When Sr3AlO (Pm-3m) is calculated with HSE06 (remark: without LO-TO splitting), the maximum zone-center phonon frequency (no LO-TO splitting) is 229 1/cm.
When HfGe2Si3N8 (R-3m) is calculated with PBEsol (remark: without LO-TO splitting), the maximum zone-center phonon frequency (no LO-TO splitting) is 894 1/cm.
When Pd2CuIn (P4/mmm) is calculated with r²SCAN (remark: without LO-TO splitting), the maximum zone-center phonon frequency (no LO-TO splitting) is 204 1/cm.
When Ca2Au3Ga (Pmm2) is calculated with r²SCAN (remark: without LO-TO splitting), the maximum zone-center phonon frequency (no LO-TO splitting) is 208 1/cm.
When CaRe2O8 (P-3m1) is calculated with LDA+U (remark: doubtful: it relaxed to a cell whose proportions differ from the given one's by over 8%; without LO-TO splitting), the maximum zone-center phonon frequency (no LO-TO splitting) is 1036 1/cm.
We ran PBEsol on Pd4PtAg4 (I4/mmm) (uniaxially strained by -1% along [001]) (remark: without LO-TO splitting) and found that its maximum zone-center phonon frequency (no LO-TO splitting) is 186 1/cm.
When TiNbRu3Ga (Amm2) (uniaxially strained by +3% along [001]) is calculated with PET-OMat-S (machine-learned potential) (remark: without LO-TO splitting), the maximum zone-center phonon frequency (no LO-TO splitting) is 253 1/cm.
When RhZnAl4 (I41/amd) is calculated with SevenNet-0 (machine-learned potential) (remark: without LO-TO splitting), the maximum zone-center phonon frequency (no LO-TO splitting) is 347 1/cm.
When TiPd2 (I4/mmm) (uniaxially strained by +3% along [100]) is calculated with PET-OMAD-S (machine-learned potential) (remark: without LO-TO splitting), the maximum zone-center phonon frequency (no LO-TO splitting) is 210 1/cm.
When Be2AsP7 (P1) is calculated with r²SCAN (remark: without LO-TO splitting), the maximum zone-center phonon frequency (no LO-TO splitting) is 579 1/cm.
When rock-salt InAs (Fm-3m) (uniaxially strained by -3% along [110]) is calculated with HISS (remark: without LO-TO splitting), the maximum zone-center phonon frequency (no LO-TO splitting) is 120 1/cm. When unstrained InAs (F-43m) is measured, the highest zone-centre phonon is 214.8 cm⁻¹.
When Ca2MgTe2S (Immm) is calculated with PBEsol (remark: without LO-TO splitting), the maximum zone-center phonon frequency (no LO-TO splitting) is 241 1/cm.
We ran r2SCAN+rVV10 on Ti2PtS2Se4 (P3m1) (keeping the Sn2PtS2Se4 lattice) (remark: without LO-TO splitting) and found that its maximum zone-center phonon frequency (no LO-TO splitting) is 311 1/cm.
When In2Ga2AsP3 (R3m) is calculated with SOGGA (remark: without LO-TO splitting), the maximum zone-center phonon frequency (no LO-TO splitting) is 465 1/cm.
When Mo2N (P-31m) is calculated with PET-OMat-S (machine-learned potential) (remark: without LO-TO splitting), the maximum zone-center phonon frequency (no LO-TO splitting) is 567 1/cm.
We ran HSE06 on AlB2-type ScZn2 (-2% (0001) biaxial strain) (remark: without LO-TO splitting) and found that its maximum zone-center phonon frequency (no LO-TO splitting) is 237 1/cm.
We ran PBEsol on AlInGa2S4Se2 (P1) (uniaxially strained by +1.6% along [010]) (remark: without LO-TO splitting) and found that its maximum zone-center phonon frequency (no LO-TO splitting) is 424 1/cm.
We ran r²SCAN on Nb4Rh4Sn3Sb (P-43m) (biaxially strained by +1% in the (111) plane, cell otherwise fixed) (remark: without LO-TO splitting) and found that its maximum zone-center phonon frequency (no LO-TO splitting) is 213 1/cm.
When MgNb2O6 (C2/m) is calculated with MACE-MPA-0 (machine-learned potential) (remark: without LO-TO splitting), the maximum zone-center phonon frequency (no LO-TO splitting) is 856 1/cm. Measurements on MgNb2O6 (Pbcn) find a highest zone-centre phonon of 906.8 cm⁻¹ (powder, doped, Raman).
When WSnSSe3 (Pmn21) is calculated with r2SCAN+rVV10 (remark: without LO-TO splitting), the maximum zone-center phonon frequency (no LO-TO splitting) is 350 1/cm.
We ran LDA on EuGe2-type BaSi2 (+1.5% (10-10) biaxial strain) (remark: without LO-TO splitting) and found that its maximum zone-center phonon frequency (no LO-TO splitting) is 417 1/cm. In experiments on BaSi2 (orthorhombic, Pnma), the highest zone-centre phonon is 486 cm⁻¹ (film, Raman microscopy).
We ran PET-MAD-S 1.6 (machine-learned potential) on Zn7S5Te2 (R3m) (remark: without LO-TO splitting) and found that its maximum zone-center phonon frequency (no LO-TO splitting) is 337 1/cm.
When Y2ScRh3Ni3In3 (Imm2) is calculated with PET-OMAD-S (machine-learned potential) (remark: without LO-TO splitting), the maximum zone-center phonon frequency (no LO-TO splitting) is 234 1/cm.
We ran PBEsol on SrCuP (P63/mmc) (keeping the BaCuP lattice) (remark: without LO-TO splitting) and found that its maximum zone-center phonon frequency (no LO-TO splitting) is 228 1/cm.
We ran PBEsol on MgGeN2 (P63/mmc) (on the lattice of FeGeN2) (remark: without LO-TO splitting) and found that its maximum zone-center phonon frequency (no LO-TO splitting) is 957 1/cm.
We ran HISS on CsCl2 (C2/m) (remark: without LO-TO splitting) and found that its maximum zone-center phonon frequency (no LO-TO splitting) is 494 1/cm.
When K2GeH6 (Fm-3m) (on the lattice of K2SiH6) is calculated with r²SCAN (remark: without LO-TO splitting), the maximum zone-center phonon frequency (no LO-TO splitting) is 1717 1/cm.
When NaSe (Cmce) is calculated with PBEsol (remark: without LO-TO splitting), the maximum zone-center phonon frequency (no LO-TO splitting) is 230 1/cm.
We ran r²SCAN on Ta2Ag (P4/nmm) (remark: without LO-TO splitting) and found that its maximum zone-center phonon frequency (no LO-TO splitting) is 183 1/cm.
We ran vdW-DF-C09 on MgRuGa (Pmmm) (+0.8% (100) biaxial strain) (remark: without LO-TO splitting) and found that its maximum zone-center phonon frequency (no LO-TO splitting) is 329 1/cm.
When La2Ag3Ga (Cm) is calculated with PBEsol (remark: without LO-TO splitting), the maximum zone-center phonon frequency (no LO-TO splitting) is 178 1/cm.
When CaHgI2 (R-3m) is calculated with r²SCAN (remark: without LO-TO splitting), the maximum zone-center phonon frequency (no LO-TO splitting) is 212 1/cm.